Simulation summary

According to vdW-DF2, tantalum replacing magnesium in cubic dimagnesium germanide (1 out of 32) (remark: doubtful: the moment doesn't fit the electron count, so bands are partly filled on this k-mesh) has a net spin moment of the cell of 1.294 μB and a largest spin moment on one atom of 0.549 μB.
According to LDA, a (110)-oriented Pt$_3$Ni surface [Pmmm, No. 47] (8.8 Å thick) (remark: doubtful: it includes the strain energy of another functional's geometry) has a surface energy of 2.32 J/m².
According to r2SCAN, magnesium replacing scandium (site 2 of 3) in Sc$_5$PtAu$_4$ [P4/mmm, No. 123] (1 out of 20) (remark: doubtful: the k-mesh, or the interpolation on it, may be too coarse) has a lattice constant a of 3.353 Å and a lattice constant c of 16.87 Å.
At the r2SCAN level, the (001) surface of PdSe$_2$ (palladium diselenide) [Pa$\bar{3}$, No. 205] (12.5 Å thick) shows a surface energy of 0.26 J/m².
According to HSE06, Zr$_3$ZnN [Cmcm, No. 63] has a theoretical band gap of 0.00 eV.
According to PBEsol, Sb substituting for Ge in Hf3Ge2 [P4/mbm] (1 in 12) has a density of states within about 0.4 eV of the Fermi level of 0.641 states/eV per atom.
At the mBEEF level, a (010)-oriented Fr$_2$Zn$_2$Te$_3$ surface [C2/m, No. 12] (8.9 Å thick) (remark: doubtful: the cells may differ in a second way, such as a distortion that only some of them made, so their differences needn't come from the stated change) shows an ionization energy of 4.73 eV.
At the HSE06 level, the (110) surface of Al2AsSb [Amm2] (7.7 Å film) shows a density of states within about 0.2 eV of the Fermi level of 0.086 states/eV per atom.
At the r²SCAN+D3(BJ) level, a neutral vanadium-on-tellurium antisite (next to 1 Ag and 2 V) in SrAgVTe$_3$ [P2$_1$/m, No. 11] (24-atom supercell, elemental reference states) (remark: doubtful: it includes the strain energy of another functional's geometry) shows a formation energy of 2.85 eV.
According to rVV10, a neutral Te-on-Se antisite (site 2 of 2) in PtSeTe [C2/m] (36-atom cell) has a density of states within about 0.4 eV of the Fermi level of 0.375 states/eV per atom.
According to PBEsol, niobium replacing tin in MgSnN$_2$ (magnesium tin nitride) [I$\bar{4}$2d, No. 122] (1 out of 8) has a theoretical widest gap near the Fermi level of 1.248 eV and a theoretical gap between filled and empty levels of 0.000 eV. As measured, undoped MgSnN2 (alloy, Fm-3m) has a band gap of 2.3 eV.
At the r²SCAN+D3(BJ) level, an isolated sheet of TiSnSe$_2$Te$_2$ [P2/m, No. 10] (2L) shows a cleavage energy of 0.37 J/m².
According to r²SCAN+D3(BJ)-ATM, ruthenium replacing aluminum in AlSb (aluminium antimonide) (1 out of 16) has a net spin moment of the cell of 1 μB and a largest spin moment on one atom of 0.666 μB.
According to MS1, KScTe$_4$ [P4/nbm, No. 125] has a volume of 32.8 Å³ per atom.
According to HSE06, a (001) slab of CaSn$_2$Te$_3$ (thickness ≈ 13 Å, indexed as {110} in the underlying cubic cell, Se substituted for the outermost Te) has a theoretical band gap of 1.13 eV.
At the r²SCAN+D3(BJ) level, HgS (mercuric sulfide) [Pnma, No. 62] shows an electron effective mass of 0.35 electron masses. When HgS (sphalerite, F-43m) is measured, the electron mass is 0.045 m_e.
At the BEEF-vdW level, Te substituting for Cu in Cu2ZnSiSe4 [Pmn21] (1 in 8) shows a theoretical widest gap near the Fermi level of 0.600 eV and a theoretical gap between filled and empty levels of 0.000 eV. In experiments on undoped Cu2ZnSiSe4 (orthorhombic, wurtzite-derived, Pmn21), the band gap is 2.2 eV.
At the PBEsol level, a (11$\bar{2}$0)-oriented Ba$_2$TlPCl$_2$ surface [P$\bar{6}$m2, No. 187] (8.9 Å thick) shows a theoretical band gap of 0.50 eV.
According to RS-DDH, Cd$_2$Mg$_5$ZnTe$_8$ [Amm2, No. 38] has a theoretical band gap of 2.56 eV.
At the r2SCAN level, the (100) surface of TlAuI6 [C2/m] (14.4 Å film) shows an ionization energy of 5.97 eV.
At the MACE-MPA-0 (machine-learned potential) level, double perovskite strontium yttrium tantalate shows a volume of 14.5 Å³ per atom. In the lab, Sr2YTaO6 (P21/c) shows a volume of 14.04 Å³/atom (293 K, diffraction).
At the r²SCAN+D3(BJ)-ATM level, a (010)-oriented MgCdZn$_2$Se$_4$ surface [Cm, No. 8] (4.1 Å thick) (remark: doubtful: it includes the strain energy of another functional's geometry) shows a surface energy of 0.44 J/m².
At the PET-MAD-S 1.6 (machine-learned potential) level, RbTlAu$_2$I$_4$ [I222, No. 23] shows a volume of 40.0 Å³ per atom.
At the r2SCAN level, a neutral Mo vacancy in Ti3Mo2Ni [P4/mmm] (24-atom cell) shows a largest shift of a host atom of 0.043 Å.